Calculated properties

Calculations on LiTl2O2F3 (R-3m) with r2SCAN+rVV10 yield a volume of 15 Å³/atom.
Calculations on BaRu4As12 skutterudite with DFT (PBE) yield a volume of 19 Å³/atom.
Calculations on CsV2F7 (P2/c) with r2SCAN+U yield a volume of 15 Å³/atom.
With HSE06 hybrid DFT, we obtain for BaCu2Se2 (I4/mmm) a volume of 22 Å³/atom. Measurements on it find a volume of 21.52 Å³/atom (diffraction).
With r2SCAN+rVV10, we obtain for Ba2SnOS3 (Ama2) a volume of 27 Å³/atom.
Calculations on CsAlF4 (P4/mmm) with r2SCAN meta-GGA yield a volume of 15 Å³/atom. Experiment gives CsAlF4 (P-62m) a volume of 16.12 Å³/atom (diffraction).
With DFT (PBE), we obtain for BeFeO4 (I-4) a volume of 14 Å³/atom.
With r2SCAN+rVV10, we obtain for Li3(TeO3)(OH) (P21/m) a volume of 11 Å³/atom. As measured, it has a volume of 11.85 Å³/atom (293 K, diffraction).
With DFT (PBE), we obtain for Fe2TaSi (Fm-3m) a volume of 13 Å³/atom.
Calculations on Rb2HfTeO6 (Fm-3m) with r2SCAN meta-GGA yield a volume of 13 Å³/atom.
Calculations on Cs4BiCl (P4/mmm) with r2SCAN+rVV10 yield a volume of 55 Å³/atom.
Calculations on LaBiReO5 (C2/m) with r2SCAN meta-GGA yield a volume of 15 Å³/atom.